DFT results

With DFT (PBEsol), we obtain for MgScPdSn (F4̄3m) a mean atomic volume of 18.9 Å^3/atom.

Calculations on LaAuNiZn (R3m) with hybrid DFT (HSE06) yield a formation enthalpy of -0.49 eV atom⁻¹.

With DFT (r2SCAN), we obtain for InGa₃AlP₅ (Cm) a theoretical E_g of 1.75 eV.

Measurements on InSe (phase not stated) find a band gap of 1.19 eV (single crystal, 293 K). Calculations on monoclinic InSe with DFT (LDA) yield a theoretical E_g of 0.85 eV.

With LAK, we obtain for ScZrAl₄ (F4̄3m) a mean atomic volume of 18.0 Å^3/atom.

With DFT (r2SCAN), we obtain for Ga₂BiSbSe₈ (Cmmm) a density ρ of 5.758 g cm⁻³, a mean distance to the closest neighbouring atom of 2.618 Å, an a-axis lattice constant of 8.842 Å, a b lattice parameter of 9.081 Å, a lattice parameter c of 7.915 Å and a mean distance d_avg of the 3 nearest atoms from the Se site of 2.673 Å.

With DFT (PBEsol), we obtain for Cs2Cd2SSe2 (C2/m) (+2% biaxial strain in the (100) plane) a theoretical E_g of 1.34 eV.

Calculations on MgPt₂Al (I4/mmm) with hybrid DFT (HSE06) yield a C13 of 136.5 GPa, a C33 of 233.4 GPa, a C44 of 90.87 GPa, a polycrystalline Poisson's ratio ν (Hill average) of 0.312, a v_L (polycrystal) of 4.659 km/s and a polycrystalline shear wave velocity of 2.434 km/s.

With r²SCAN+SOC, we obtain for Pt₅Ag (P4/mmm) (remark: doubtful) a D(E) averaged from about 0.2 eV below to about 0.2 eV above E_F of 1.257 states/eV per atom.

Calculations on Al₄PAs₃ (Amm2) with DFT (r2SCAN) yield a density ρ of 3.389 g cm⁻³, a mean distance to the closest neighbouring atom of 2.418 Å, an a-axis lattice constant of 3.981 Å, a b lattice parameter of 7.959 Å, a lattice parameter c of 11.25 Å and a mean distance d_avg of the 4 nearest atoms from the Al site of 2.437 Å.

Measurements on TiTe (P63/mmc) find a volume of 20.34 Å³/atom (diffraction). With revTPSS, we obtain for TiTe (P6̄m2) a mean atomic volume of 20.6 Å^3/atom.

Calculations on LaIn₂BiTeS₃ (Pm) with DFT (PBEsol) yield a bulk modulus B of 30 GPa.

Calculations on SrMg₂InSn (I4mm) with LDA (VWN) yield a D(E) averaged from about 0.2 eV below to about 0.2 eV above E_F of 0.272 states/eV per atom.

Calculations on SnGe₂Sb₂Te₆ (R3m) (under an applied pressure of 2 GPa) with rVV10 (remark: without LO-TO splitting) yield a top zone-centre optical mode of 177 1/cm.

Calculations on NaCa₂PO (P4/mmm) with DFT (PBEsol) yield a mean atomic volume of 18.4 Å^3/atom.

Calculations on Sc4SnC2Sb (P-6m2) with MACE-MPA-0 (machine-learned potential) yield a lowest optical-branch frequency at the BZ center (negative for an imaginary mode) of 50.89 1/cm.

Calculations on anti-NiAs-type NbN (ε_[11̄00] = +1.5%, uniaxial) with DFT (r2SCAN) (remark: without LO-TO splitting) yield a top zone-centre optical mode of 659 1/cm.

Calculations on WTiSiGe₃ (Amm2) with MS-B86bl (remark: doubtful: it includes the strain energy of another functional's geometry) yield a formation enthalpy of -0.23 eV atom⁻¹.

Calculations on Sc₂WN₄ (Fddd) with hybrid DFT (HSE06) yield a mean atomic volume of 12.9 Å^3/atom.

With DFT (r2SCAN), we obtain for KLaSSe (R3m) a one-third of the trace of the high-frequency dielectric tensor of 4.587, a n_avg (long-wavelength limit, mean over directions) of 2.142 and an extraordinary minus ordinary refractive index of -0.281.

With SCAN, we obtain for B11 TiAg a theoretical E_g of 0.00 eV.

Calculations on Ta2W2MoN5 (P3m1) with hybrid DFT (HSE06) yield a mean atomic volume of 10.3 Å^3/atom.

Calculations on HfRuCuSi₂ (I4̄m2) ((001) biaxial strain, ε = +2.25%) with HISS yield a theoretical E_g of 0.00 eV.

With rigid-ion Morse (force field), we obtain for SrAl₂O₄ (P2₁/m) a modulus of rigidity (Hill average) of 61.12 GPa, a Hill Young's modulus E_H of 161.8 GPa, a highest Γ-point phonon frequency of the simulation cell of 819.4 1/cm, a polycrystalline Poisson's ratio ν (Hill average) of 0.323, a v_L (polycrystal) of 7.293 km/s and a polycrystalline shear wave velocity of 3.726 km/s.